With PBE, we obtain for Ga₄AlB₃N₄As₄ in P3m1, No. 156 (remark: doubtful: it includes the strain energy of another functional's geometry) a ΔE_mix vs. P3m1 GaAlNAs and P3m1 GaBNAs of 45.53 meV per atom.
With SCAN, we obtain for B2 IrAl in Pm-3m (remark: doubtful) a near-Fermi-level density of states (DOS, window half-width ≈ 0.4 eV) of 0.222 states/eV per atom.
With PBE, we obtain for the (11-20) surface of TaNbN2 in P-6m2 (7.4 Å film) a near-Fermi-level density of states (DOS, window half-width ≈ 0.2 eV) of 0.481 states/eV per atom.
Calculations on the (100) VMnSi₄ surface in C2/m, No. 12 (15.1 Å thick layer) with LDA (remark: doubtful) yield a WF of 5.10 eV.
In experiments on RuSi (phase not stated), the formation enthalpy is -84.5 kJ/mol, or -0.438 eV/atom (298 K). Calculations on FeSi-type RuSi in P2₁3, No. 198 with PET-OMat-S (machine-learned potential) yield an E_form of -0.62 eV atom⁻¹.
With LDA, we obtain for Ag₄CuAl₅ in P6̄m2, No. 187 (remark: doubtful: it includes the strain energy of another functional's geometry) an E_form of -0.09 eV atom⁻¹.
With r2SCAN, we obtain for a neutral missing Se atom (VSe) (site 3 of 4) in TaTi₂SnSe₈ in P2/m, No. 10 (24 atoms per supercell, pure elements as reference) (remark: doubtful: it includes the strain energy of another functional's geometry) a defect formation enthalpy ΔH_f of 2.68 eV.
With PBEsol, we obtain for the (100) YNiSi₃ surface in Cmmm, No. 65 (7.8 Å thick layer) a WF of 4.31 eV.
Calculations on the (101) defect stannite ZnIn₂Se₄ surface in I4̄2m, No. 121 (5.1 Å thick layer) with r2SCAN yield a γ_surf of 0.38 J m⁻².
With PET-OMAD-S (machine-learned potential), we obtain for the (110) zinc-blende AlSb surface (4.4 Å thick layer) a γ_surf of 0.55 J m⁻².
With PBEsol, we obtain for Ga replacing Al (GaAl) in MoAlB in C2/c, No. 15 (substituted fraction x = 1/10) a cell length a of 3.189 angstrom, a b of 13.95 angstrom, a c of 3.094 angstrom, an average nearest-neighbor distance at the doped site of 2.335 angstrom and a per-atom volume change ΔV/V_0 of -0.061 %.
Calculations on the (100) O'3-NaNiO₂ surface in C2/m, No. 12 (7.5 Å thick layer) with LDA (remark: doubtful: it includes the strain energy of another functional's geometry) yield a γ_surf of 1.29 J m⁻².
With PBEsol, we obtain for a sheet of HfS3 in P21/m (1 layer) an E_vac − E_CBM of 4.95 eV.
Calculations on a neutral Sc vacancy in rock-salt ScN in Fm-3m (32-atom cell, Sc-rich) with LDA (remark: doubtful: it includes the strain energy of another functional's geometry) yield a defect formation enthalpy ΔH_f of 10.07 eV.
With PBE, we obtain for the (112̄0) In₂GaAlN₄ surface in P3m1, No. 156 (8.4 Å thick layer) an E_vac − E_VBM of 5.30 eV.
Calculations on ordered AlAs₀.₂₅P₀.₇₅ in P4̄3m, No. 215 with RPBE yield a m_e* of 0.31 m₀.
Calculations on Sb replacing Ge (SbGe) in GeCSi₆ in R3, No. 146 (substituted fraction x = 1/4) with PBE yield a cell length a of 9.032 angstrom, a c of 5.515 angstrom, a mean distance between the dopant and its 4 nearest neighbours of 2.469 angstrom and a per-atom volume change ΔV/V_0 of 1.206 %.
Calculations on the (112̄0) InGaPSb surface in R3m, No. 160 (8.5 Å thick layer) with HSE06+D3(BJ) yield an E_vac − E_VBM of 5.24 eV.
Calculations on Bi₄P₂Te₅Se in P3m1, No. 156 with HSE06 yield a theoretical energy gap between occupied and unoccupied states of 0.153 eV.
Calculations on the (110) CoPd surface in Pmmm, No. 47 (8.5 Å thick layer) with PET-OMat-S (machine-learned potential) yield a γ_surf of 1.49 J m⁻².
Measurements on SnO2 (P42/mnm) find a band gap of 3.6 eV (300 K, optical). Calculations on rutile SnO₂ with HSE06@PBE yield a theoretical energy band gap of 2.34 eV.
Calculations on the (100) ordered Cd₀.₂Hg₀.₈Te surface in I4̄m2, No. 119 (7.1 Å thick layer) with PBE yield an E_vac − E_CBM of 4.23 eV.
With PBEsol, we obtain for RuCu₄Al₁₀ in R3̄m, No. 166 a near-Fermi-level density of states (DOS, window half-width ≈ 0.4 eV) of 0.341 states/eV per atom.
Calculations on the (010) LiCoF₄ surface in P2₁/c, No. 14 (9.6 Å thick layer) with PBE (remark: not the ground state) yield a γ_surf of 0.31 J m⁻².
With PBEsol, we obtain for Zr₄CN₃ in C2/m, No. 12 a minimum distance between any two atoms of 2.272 angstrom.
Experiment gives Bi2Se3 (tetradymite-type layered, R-3m) an optical gap of 0.52 eV (few layers, film, 6 layers, optical absorption). With HSE06, we obtain for an isolated sheet of alpha-Bi₂Se₃ (3-layer) a theoretical smallest valence-to-conduction band gap at the same k-point of 0.788 eV.
With SevenNet-0 (machine-learned potential), we obtain for the (001) Ni₃Sn₂Sb₂ surface in C2/m, No. 12 (10.4 Å thick layer) a γ_surf of 0.48 J m⁻².
With LDA, we obtain for Si2GeC in P-4m2 (remark: doubtful: the cell and its end members may not have kept one structure) a ΔE_mix vs. F4̄3m SiGe and F4̄3m SiC of 409.6 meV per atom.
With r2SCAN, we obtain for Mo₂Pt₄NiSi₅ in Pm, No. 6 a near-Fermi-level density of states (DOS, window half-width ≈ 0.4 eV) of 0.433 states/eV per atom.
Calculations on a (111) slab of diamond (C) (12.3 Å layer with hydrogen surface passivation) with LDA yield an E_vac − E_CBM of 0.98 eV.
With rSCAN, we obtain for the (0001) hcp Cu surface in P6₃/mmc, No. 194 (19.1 Å thick layer) a near-Fermi-level density of states (DOS, window half-width ≈ 0.2 eV) of 0.330 states/eV per atom.
Calculations on Si₁₀C₈SnGe in P1, No. 1 with GFN1-xTB (tight binding) yield a bulk elastic modulus of 158 GPa.